DFT results

orthorhombic Cl3Hg2I [#25] by HSE06+D3(BJ) (remark: doubtful: it relaxed to a cell whose proportions differ from the given one's by over 8%) -> atomic volume 29.8 Å^3/atom
Mg4ZnGa [I422] by PET-OMat-S (machine-learned potential) -> softest optical mode frequency at q = 0 (negative if unstable) 98.03 1/cm
orthorhombic Ge2SiSn5 [#35], (001)-plane biaxial strain: -1.5% by HSE06 -> atomic volume 31.0 Å^3/atom
YAlCO [P63mc] by GGA-PBEsol -> softest optical mode frequency at q = 0 (negative if unstable) 101.8 1/cm, average high-frequency dielectric constant 7.533, isotropically averaged refractive index n(λ → ∞) 2.745, birefringence Δn (n_e − n_o) -0.383
cubic HfLiPtTl [#216] by r2SCAN+rVV10 -> formation energy per atom -0.60 eV atom⁻¹
orthorhombic CuNbPtRu [#47] by GGA-PBEsol (remark: without LO-TO splitting) -> maximum zone-center phonon frequency (no LO-TO splitting) 222 1/cm
TiSnS2Se2 [P1] by r2SCAN+D3(BJ) -> D(E) averaged from about 0.4 eV below to about 0.4 eV above E_F 0.215 states/eV per atom
beta-tin by GFN1-xTB (tight binding) -> softest optical mode frequency at q = 0 (negative if unstable) -53.06 1/cm
tetragonal LaPdSiZn2 [#107] by r2SCAN+SOC -> formation energy per atom -0.65 eV atom⁻¹
ZrHf2S2Se4 [P3m1], on the lattice of ZrPt2S2Se4 by vdW-DF -> theoretical E_g 0.59 eV
ScAsO4 [I41/a] by LDA -> formation energy per atom -2.60 eV atom⁻¹
orthorhombic Cs2FI3V [#71], uniaxially strained by +2% along [010] by HSE06 -> net magnetic moment μ 0.43 Bohr magnetons per atom
tetragonal IrPtSn4 [#123] by r2SCAN+SOC -> formation energy per atom -0.38 eV atom⁻¹
hexagonal GeNi3 [#194], uniaxially strained by +1.2% along [1-100] by GGA-PBEsol -> atomic volume 11.0 Å^3/atom
monoclinic Co3IrPt8 [#12] by GGA-PBEsol -> theoretical density 19.07 g cm⁻³, ⟨d_NN⟩ 2.661 Å, lattice parameter a 8.956 Å, b 8.185 Å, unit-cell parameter c 4.660 Å, lattice angle β of the conventional cell 100.3 deg
InGaTe3 [Cmc21] by rVV10 (remark: without LO-TO splitting) -> maximum zone-center phonon frequency (no LO-TO splitting) 209 1/cm
monoclinic La3S3Se2TeTl3 [#8] by HSE06 -> theoretical density 6.091 g cm⁻³, ⟨d_NN⟩ 3.028 Å, lattice parameter a 7.590 Å, b 13.15 Å, unit-cell parameter c 8.120 Å, lattice angle β of the conventional cell 108.3 deg
rhombohedral Ca2NiPt3 [#166] by AM05 -> D(E) averaged from about 0.2 eV below to about 0.2 eV above E_F 0.774 states/eV per atom
hexagonal AuInZr [#187] by GGA-PBEsol -> atomic volume 19.8 Å^3/atom
tetragonal Mo4W5 [#139], (100)-plane biaxial strain: -2% by GGA-PBEsol -> softest optical mode frequency at q = 0 (negative if unstable) 123.5 1/cm
rhombohedral Cd4MgSe2Te3 [#160], at 2 GPa by HSE06 (remark: without LO-TO splitting) -> maximum zone-center phonon frequency (no LO-TO splitting) 290 1/cm
scheelite-type calcium molybdate by HSE06 -> formation energy per atom -2.55 eV atom⁻¹; vs lab value: formation enthalpy = -1546 kJ/mol, or -2.671 eV/atom (298 K, Kubaschewski's thermochemical tables)
hexagonal Ge2Ni6Si [#174] by HSE06 (remark: doubtful: it relaxed to a cell whose proportions differ from the given one's by over 8%) -> atomic volume 11.5 Å^3/atom
InAsO4 [Cmcm] by GGA-PBEsol -> atomic volume 13.1 Å^3/atom
monoclinic S2Sb [#12] by r2SCAN+D3(BJ)-ATM+SOC (remark: doubtful: it includes the strain energy of another functional's geometry) -> formation energy per atom -0.32 eV atom⁻¹
Hf2TaTi3N6 [R32] by HSE12+SOC -> theoretical E_g 0.00 eV
cubic LiRuSnTa [#216] by GGA-PBEsol -> theoretical minimum vertical band gap 1.514 eV
NbRh3 [Pm-3m], -2% biaxial strain in the (111) plane by r²SCAN -> D(E) averaged from about 0.2 eV below to about 0.2 eV above E_F 0.507 states/eV per atom, mean carrier speed at the Fermi energy 5.675 10⁵ m/s, average in-plane stress (tensile positive) -13.45 GPa
ScSi2TaO8 [I-4m2] by B1WC -> theoretical E_g 5.13 eV
cubic AuPtScZn [#216] by r²SCAN -> theoretical density 12.55 g cm⁻³, ⟨d_NN⟩ 2.784 Å, lattice parameter a 6.430 Å, Au-site bond length averaged over the 8 nearest neighbours 2.784 Å
tetragonal AlBGa2N4 [#111], (001)-plane biaxial strain: -0.75% by PBEsol+D3 -> elastic strain energy 1.381 meV atom⁻¹, average in-plane stress (tensile positive) -2.669 GPa
orthorhombic BrCl2Cs2Cu2I [#38], uniaxially strained by +4.5% along [001] by r²SCAN (remark: without LO-TO splitting) -> maximum zone-center phonon frequency (no LO-TO splitting) 241 1/cm